Simulation summary

Cd2ZnBr6 in P-3m1 | PET-OMAD-S+D3(BJ) (machine-learned potential) | minimum optical phonon frequency ω$_{min}$ at the Γ point (imaginary modes negative): 19.22 cm^-1
octalithium stannate (Li$_{8}$SnO$_{6}$) in P6$_{3}$cm | DFT-PBEsol | cell volume per atom: 10 Å^3/atom [measured: Li8SnO6 (R-3): volume = 8.77 Å³/atom (diffraction)]
LiZnC12 in P6/mmm, +1.6% biaxial strain in the (11-20) plane, other dimensions held | DFT-PBE | average nearest-neighbour interatomic distance: 1.709 Å | shortest C–neighbor distance in the first coordination shell: 1.437 Å | distance from C to its farthest first-shell neighbor: 1.448 Å
V$_{4}$C$_{3}$N in Pm-3m | DFT-PBE | average DOS within approximately ±0.2 eV of the Fermi level: 0.580 states/eV per atom
TiSnS4 in Pc, -1.2% biaxial strain in the (001) plane | DFT-PBEsol | strain energy: 2.288 meV/atom | half-trace of the in-plane stress tensor (compression negative): -1.352 GPa
InBAsP in Pmm2 | DFT-PBEsol | K$_{0}$: 88 GPa
Sb$_{2}$TaOsO$_{8}$ in I-4 | SevenNet-l3i5 (machine-learned potential) | minimum optical phonon frequency ω$_{min}$ at the Γ point (imaginary modes negative): -93.67 cm^-1
HfZrSi$_{2}$O$_{8}$ in I-4m2 | DFT-HSE06 | calculated band-gap energy: 6.5 eV
ordered PbGe$_{0.5}$Si$_{0.5}$ in C2/m | WC | average DOS within approximately ±0.2 eV of the Fermi level: 0.373 states/eV per atom
cubic caesium lead bromide, +1.8% shear, axes [001] and [110] | DFT-PBEsol (remark: without LO-TO splitting) | ω$_{max}$(Γ): 93 cm^-1
T2-V$_{5}$B$_{2}$Si, biaxial ε$_{∥}$ = +2%, (001) plane | TPSS | average DOS within approximately ±0.4 eV of the Fermi level: 0.502 states/eV per atom
BaSrHfTiO6 in Pmmm, +1.5% uniaxial strain along [001], other dimensions held | DFT-PBE | strain energy: 2.610 meV/atom | axial stress under uniaxial loading (tensile positive): 4.334 GPa
TaCo$_{2}$As$_{12}$ in C2/c | DFT-PBE | ΔE$_{f}$: -0.2 eV atom⁻¹
GeBi2Sb2Te7 in P-3m1 | rev-vdW-DF2 | ΔE$_{f}$: -0.2 eV atom⁻¹
lead(II) titanate (PbTiO$_{3}$) in R3m | DFT (LDA) | calculated band-gap energy: 2.0 eV
PbSi$_{3}$C$_{2}$Ge$_{2}$ in Pm | PET-OMat-S (machine-learned potential) | cell volume per atom: 17 Å^3/atom